{"compound": "GeZnO2", "space_group": "P-4m2", "system": "on the lattice of CdZnO2", "method": "LDA", "calculated bandgap energy [eV]": 0.00}
{"compound": "In₄CdAs₄S", "space_group": "R3m", "method": "LDA", "average volume per atom [Å3/atom]": 27.0}
{"compound": "NbTiBa₂O₆", "space_group": "P4/mmm", "method": "LDA", "remark": "doubtful: it includes the strain energy of another functional's geometry", "heat of formation [eV/atom]": -3.55}
{"compound": "alpha-Ti", "space_group": "P6₃/mmc", "experiment": "C13 = 69 GPa (hcp alpha, single crystal, ultrasonic), C33 = 180.7 GPa (single crystal, 300 K), C44 = 46.7 GPa (hexagonal, single crystal, 293 K), Poisson's ratio = 0.34 (>99% pure), longitudinal speed of sound = 6.1 km/s (isotropic), transverse speed of sound = 3.125 km/s (polycrystal, 295 K)", "method": "PBE", "single-crystal elastic constant C13 [GPa]": 79.26, "single-crystal elastic constant C33 [GPa]": 193.2, "single-crystal elastic constant C44 [GPa]": 40.78, "ν (Hill average)": 0.359, "polycrystalline P-wave velocity [km/s]": 5.949, "aggregate shear-wave velocity VS [km/s]": 2.790}
{"compound": "BiAgSbCl", "space_group": "R3m", "system": "under 1 GPa pressure", "method": "PBE+D3(BJ)", "calculated bandgap energy [eV]": 0.78}
{"compound": "MnRuCa₃O₇", "space_group": "I4mm", "method": "PBE+U", "heat of formation [eV/atom]": -2.51}
{"compound": "monoclinic HfO2", "space_group": "P21/c", "experiment": "volume = 11.53 Å³/atom (diffraction)", "method": "PBE", "average volume per atom [Å3/atom]": 11.8}
{"compound": "cubic HfCaO₃", "system": "under 1.5 GPa pressure", "method": "r²SCAN", "remark": "doubtful", "average volume per atom [Å3/atom]": 13.4}
{"compound": "MoSe2", "system": "sheet, +0.5% biaxial strain in its plane", "method": "PW91", "calculated lowest direct bandgap [eV]": 1.530}
{"compound": "TaNBr", "space_group": "Cmmm", "system": "under 6 GPa pressure", "method": "r²SCAN", "calculated bandgap energy [eV]": 0.00}
{"compound": "HfZrSnS6", "space_group": "P3m1", "system": "+2.25% biaxial strain in the (0001) plane", "method": "PET-OMat-S+D3(BJ) (machine-learned potential)", "average volume per atom [Å3/atom]": 22.6}
{"compound": "ordered BaZr₀.₅Ti₀.₅O₃", "space_group": "Fm3̄m", "system": "uniaxially strained by +0.5% along [110]", "method": "PBEsol", "E_strain [meV/atom]": 0.269, "longitudinal stress in uniaxial tension (+) or compression (−) [GPa]": 1.280}
{"compound": "ordered InGa₀.₅Al₀.₅S₃", "space_group": "P6̄m2", "method": "SevenNet-0 (machine-learned potential)", "heat of formation [eV/atom]": -0.62}
{"compound": "layered CoLiO₂", "method": "HSEsol", "calculated lowest direct bandgap [eV]": 4.195}
{"compound": "B27 TiSi", "system": "under 20 GPa pressure", "method": "PBEsol", "density of states within about 0.2 eV of the Fermi energy [states/eV per atom]": 0.267}
{"compound": "Hf₂PbBaO₆", "space_group": "P4/mmm", "system": "ε_biax = -2.4% in the (001) plane", "method": "PET-OMAD-S (machine-learned potential)", "E_strain [meV/atom]": 20.66, "⟨σ∥⟩ (tension positive) [GPa]": -10.32}
{"compound": "Mo₃Se₅Te", "system": "2D sheet", "method": "r²SCAN", "remark": "doubtful", "ionization potential [eV]": 5.28}
{"compound": "Zr6Fe7Zn16", "space_group": "Fm-3m", "method": "PBE", "net magnetic moment μ [μB per atom]": 0.45}
{"compound": "ordered Sc₀.₅In₀.₅N", "space_group": "R3̄m", "method": "PBEsol", "total (electronic + ionic) dielectric constant": 42.6}
{"compound": "InBP2", "space_group": "P3m1", "method": "PBE", "heat of formation [eV/atom]": 0.13}
{"compound": "WTaSi₄", "space_group": "C2/m", "system": "uniaxially strained by -3% along [100]", "method": "PBE", "cell parameter a [Å]": 8.396, "b-axis lattice constant [Å]": 3.284, "c lattice constant [Å]": 6.513, "crystal density [g/cm³]": 9.470, "mean nearest-neighbour distance [Å]": 2.605, "shortest Si–neighbor distance in the first coordination shell [Å]": 2.601}
{"compound": "ordered Mg₀.₇₅Zn₀.₂₅O", "space_group": "Pm3̄m", "method": "MACE-MPA-0 (machine-learned potential)", "average volume per atom [Å3/atom]": 9.8}
{"compound": "Ge4Si3", "space_group": "R3m", "system": "-1.2% biaxial strain in the (0001) plane", "method": "PBE", "average volume per atom [Å3/atom]": 21.9}
{"compound": "In₆Fe₃La", "space_group": "Pmmn", "method": "PBE", "heat of formation [eV/atom]": -0.05}
{"compound": "orthorhombic MgGeN2", "space_group": "Pna21", "system": "-3% biaxial strain in the (001) plane", "method": "PET-OMat-S+D3(BJ) (machine-learned potential)", "average volume per atom [Å3/atom]": 11.3}
{"compound": "ordered Sn₀.₅Si₀.₅O₂", "space_group": "Cmmm", "system": "ε_biax = +1% in the (010) plane", "method": "rigid-ion Morse (force field)", "average volume per atom [Å3/atom]": 10.2}
{"compound": "NiAs-type MoN", "system": "uniaxially strained by +1% along [0001]", "experiment": "unstrained MoN (phase not stated): band gap = 0 eV (a metal, no gap)", "method": "r²SCAN", "calculated bandgap energy [eV]": 0.00}
{"compound": "ordered Hf₀.₅Zr₀.₅N", "space_group": "P4/mmm", "system": "ε_biax = -1% in the (001) plane", "method": "PET-MAD-S 1.6 (machine-learned potential)", "lowest Γ-point phonon frequency excluding acoustic modes (imaginary reported as negative) [cm^-1]": 143.4}
{"compound": "rocksalt InN", "system": "uniaxially strained by +1.5% along [001]", "method": "r²SCAN", "lowest Γ-point phonon frequency excluding acoustic modes (imaginary reported as negative) [cm^-1]": 224.9}
{"compound": "PtHfSi", "space_group": "F4̄3m", "system": "at the lattice parameters of TiPtSi", "method": "PBEsol", "mean nearest-neighbour distance [Å]": 2.529, "Hf-site bond length averaged over the 4 nearest neighbours [Å]": 2.529}
{"compound": "Ti₃GeO₈", "space_group": "P3m1", "system": "biaxially strained by +2% in the (112̄0) plane, cell otherwise fixed", "method": "PBEsol", "⟨σ∥⟩ (tension positive) [GPa]": 3.989}
{"compound": "TiN", "experiment": "volume = 9.51 Å³/atom (diffraction)", "method": "WC", "average volume per atom [Å3/atom]": 9.4}